DFT results

crystal; symmetry; case; observed; functional; remark; result
ordered Rb₀.₅K₀.₅CuC₂; P4̄m2, No. 115; at 6 GPa; -; HSE06; -; calculated band gap 2.3 eV
EuZnSbF; P4/nmm, No. 129; -; -; HSE06; -; largest spin moment on one atom 6.719 μB
TaTi₂; Fd3̄m, No. 227; -; -; r2SCAN; -; "elastic constant C44 4.16 GPa; largest spin moment on one atom 0.701 μB; Poisson's ratio (Hill average) 0.462"
PtInSi; P4/nmm, No. 129; +0.75% uniaxial strain along [110]; -; r2SCAN; -; volume 19 Å³/atom
Zr₂GeC MAX phase; P6₃/mmc, No. 194; +2.25% biaxial strain in the (0001) plane, other dimensions held; -; MS2; -; density of states within about 0.2 eV of the Fermi level 0.382 states/eV per atom
Ge; P4₃2₁2, No. 96; +0.5% biaxial strain in the (001) plane; -; PBEsol; -; calculated smallest direct gap 0.347 eV
Ge₂Te₃; P3̄1m, No. 162; +1.5% uniaxial strain along [0001]; -; TASK; -; density of states within about 0.2 eV of the Fermi level 0.325 states/eV per atom
Mg3Pd2Zn; Cmmm; -; -; r2SCAN; -; volume 16 Å³/atom
C6H8Ga2O4; P-1; -; -; rVV10; doubtful; hole mass (harmonic mean over directions) 1.302 m_e
La₂PdMgSb₂O₂; P4̄m2, No. 115; -; -; HSE06; doubtful: it includes the strain energy of another functional's geometry; formation energy -2.0 eV/atom
MgCrH₆; R3̄, No. 148; -; -; r2SCAN; doubtful: it includes the strain energy of another functional's geometry; formation energy 0.2 eV/atom
KInMo₂O₈; P3̄m1, No. 164; -; KInMo2O8 (Pnma): volume 15.81 Å³/atom (diffraction); HSE06; -; volume 18 Å³/atom
TiNi₂Ga; P4/mmm, No. 123; -; -; HSEsol; -; elastic Debye temperature 419.8 K
TiNi3Si2; P-6m2; on the lattice of VNi3Si2; -; r2SCAN; -; "density of states within about 0.2 eV of the Fermi level 0.530 states/eV per atom; spin polarisation near the Fermi level 15.38 %; largest spin moment on one atom 0.404 μB"
BaCo₂Si; P6₃/mmc, No. 194; -; -; r2SCAN; doubtful; formation energy -0.3 eV/atom
SrTlO6Cl; P312; -; -; HSE06; doubtful: two programs disagree under PBEsol; "density 5.729 g/cm³; mean distance to the nearest neighbour 1.824 Å; lattice constant a 5.271 Å; mean distance from the Cl site to its 6 nearest neighbours 1.665 Å"
ordered VW₀.₅Mo₀.₅S₄; Imm2, No. 44; -; -; rev-vdW-DF2; -; calculated band gap 0.0 eV
Pd₂CuIn; Fm3̄m, No. 225; -; -; LDA (VWN); -; "density of states within about 0.2 eV of the Fermi level 0.412 states/eV per atom; mean Fermi velocity 7.964 10⁵ m/s"
LaAlSe2; Cm; at 1.5 GPa; -; SCAN+rVV10; -; median energy of the optical transitions 3.199 eV
Hf₂Co₂Ag; P4/mbm, No. 127; -; -; PBEsol; -; "elastic constant C33 200.6 GPa; elastic constant C44 72.63 GPa; Poisson's ratio (Hill average) 0.342; longitudinal speed of sound in a polycrystal 4.372 km/s; transverse speed of sound in a polycrystal 2.144 km/s; elastic Debye temperature 287.6 K"
skippenite (Bi2Se2Te); R-3m; +3.6% uniaxial strain along [0001], other dimensions held; unstrained Bi2Se2Te (alloy, R-3m): band gap 0.25 eV (ARPES at 10-80 K); HSEsol; -; calculated band gap 1.4 eV
SrBi₂O₄; C2/m, No. 12; -3% biaxial strain in the (100) plane, other dimensions held; -; rev-vdW-DF2; -; "energy relative to the unstrained cell 11.13 meV/atom; mean in-plane stress, positive in tension -3.143 GPa"
Fe₃PtNi₂; P3m1, No. 156; -; -; SevenNet-l3i5 (machine-learned potential); -; "elastic constant C44 42.02 GPa; Poisson's ratio (Hill average) 0.362; longitudinal speed of sound in a polycrystal 4.985 km/s; transverse speed of sound in a polycrystal 2.319 km/s; elastic Debye temperature 344.2 K"
BaSn₃S₄; Cmmm, No. 65; on the lattice of BaPb3S4; -; TPSS; -; calculated band gap 0.3 eV
Bi₂InO₄F; C2/m, No. 12; -; -; HSE06+BSE; -; median energy of the optical transitions 6.039 eV
C₁₈H₁₀Cl₂As₂O₄; P2₁/c, No. 14; -; -; rVV10; -; lowest optical phonon at the zone centre (negative if imaginary) 27.42 cm⁻¹
CeIr₃; R3̄m, No. 166; -0.8% uniaxial strain along [11-20]; -; r2SCAN; doubtful: the cells may differ in a second way, such as a distortion that only some of them made, so their differences needn't come from the stated change; "density of states within about 0.4 eV of the Fermi level 1.418 states/eV per atom; energy relative to the unstrained cell 0.956 meV/atom; uniaxial stress, positive in tension -0.809 GPa"
Ba₄ZnCuF₁₂; C2/m, No. 12; -; -; PBEsol+DMFT; -; calculated band gap 5.5 eV
D022 Pd₃In; -; -1.5% uniaxial strain along [100]; -; AM05; -; "density of states within about 0.2 eV of the Fermi level 0.444 states/eV per atom; mean Fermi velocity 5.979 10⁵ m/s"
YRu₂NiGa₄; R3̄m, No. 166; -; -; HSE03; -; volume 16 Å³/atom
ordered Ag₂Sn₀.₅Si₀.₅S₃; Cm, No. 8; +1.5% shear strain between [100] and [010]; -; HSE06; -; calculated band gap 1.0 eV
Ru3Ir2Ni2; R-3m; +2% biaxial strain in the (10-10) plane; -; PBEsol; -; "density of states within about 0.2 eV of the Fermi level 1.328 states/eV per atom; energy relative to the unstrained cell 19.29 meV/atom; mean in-plane stress, positive in tension 11.42 GPa"